Simulation summary

| Formula | Symmetry | Case | Method | Remark | Result | measured |
|---|---|---|---|---|---|---|
| VO$_2$(IO$_3$) | P2 | - | the RPA on parting layers (on PBEsol's orbitals, with r2SCAN+D4's spacing and relaxation) | - | exfoliation energy by the RPA 32.1 meV/Å² | - |
| ZrOsIrAl | F-43m | - | r2SCAN | - | shear modulus 125 GPa; Young's modulus 317 GPa | - |
| ordered Mg$_{0.5}$Hg$_{0.5}$Te | I-42d | hydrogen in an interstitial position | the study of a defect (r2SCAN+rVV10, against HSE06's band edges) | - | defect's formation energy in mid-gap, under the growth that favours it 1.66 eV; formation energy of interstitial H⁺ at the valence-band top 0.84 eV | - |
| Sc$_4$AlZrN$_4$ | P6$_3$/mmc | neutral nitrogen-site vacancy | r2SCAN+rVV10 | - | change of the net moment by a vacancy 0.00 μB | - |
| Na$_2$BaBi$_3$TcO$_{13}$ | P-3 | - | vdW-DF-cx | - | volume 16.1 Å³ per atom | - |
| Na$_3$Ge$_3$TaSi$_2$O$_{14}$ | P1 | - | HSE06 | - | computed least direct gap 5.63 eV; computed band gap with spin-orbit coupling 5.62 eV | - |
| YTiSbO$_6$ | P312 | (2-1-12) slab, against: Si | HSE06, as a correction to r2SCAN+rVV10 | about 0.7 eV less on a face of like energy | ionisation energy by HSE06 8.52 eV; electron affinity by HSE06 3.88 eV | - |
| Ni3Ge2Si | Pmmn | - | r2SCAN | - | formation energy -0.22 eV per atom | - |
| MgPdSe | F-43m | (210) slab | r2SCAN | perhaps lowered by a distortion | surface energy 0.47 J/m² | - |
| MgAlO(BO3) | Pnma | - | r2SCAN | - | density 3.36 g/cm³; energy above competing phases 25 meV/atom; cohesive energy 6.27 eV/atom | density = 3.42 g/cm³ (sinhalite, specific gravity of mineral) |
| Ir$_{28}$Zn$_{28}$B | P3 | (0001) slab | RPBE | - | adsorption energy of whole H2O in RPBE -0.49 eV | - |
| Na$_2$MgGeO$_4$ | I-4 | (100) slab | RPBE | on (100), nearest to Na and O | energy of H2's fragments side by side in RPBE 0.17 eV | - |
| LaAg4Sc3S8 | P3m1 | - | r2SCAN | - | net magnetic moment 0.00 μB per atom | - |
| Cu$_3$Se$_8$ | R-3 | (10-11) slab, slab: large | r2SCAN | - | adsorption energy of H by r2SCAN -0.20 eV; adsorption energy of OOH by r2SCAN 4.28 eV; adsorption energy of H less that of OOH by r2SCAN -4.48 eV | - |
| zinc-blende CdTe | F-43m | - | r2SCAN+rVV10 | - | formation energy -0.52 eV per atom | formation enthalpy = -24.1 kcal/mol |
| ThVB$_2$ | Pnma | - | r2SCAN | - | net magnetic moment 0.00 μB per atom | - |
| Ni$_2$Cu$_4$Zn$_5$Ga$_2$ | R-3m | - | r2SCAN | - | volume 12.8 Å³ per atom | - |
| Ca$_7$Ti$_8$TcO$_{24}$ | Pm | - | r2SCAN | the magnetic order is undecided | net magnetic moment 0.12 μB per atom | - |
| h-BN | P63/mmc | - | HSE06 | - | computed least direct gap 6.02 eV | BN (hexagonal (layered), P63/mmc): smallest direct gap = 6.42 eV (film, 300 K, photocurrent excitation spectroscopy) |
| NbWO$_4$ | Pbcn | (111) slab | r2SCAN | - | surface energy 1.19 J/m² | - |
| LaNi$_2$Pt$_3$ | P6/mmm | - | r2SCAN | the magnetic order is undecided | largest atomic moment 0.40 μB; magnetisation 0.00 T; size of the spin polarisation at Fermi level 0.00 %; lead of parallel spins over the best other order -2 meV per magnetic atom | - |
| CaLa$_2$SnO$_6$ | R-3 | (0001) slab | r2SCAN | - | surface energy 1.23 J/m² | - |
| Ta$_4$Ga$_2$C$_3$ | P6$_3$/mmc | - | r2SCAN | - | net magnetic moment 0.00 μB per atom | - |
| Ti$_3$B$_8$O$_6$N$_8$ | P-3 | - | HSE06 | - | computed least direct gap 2.17 eV | - |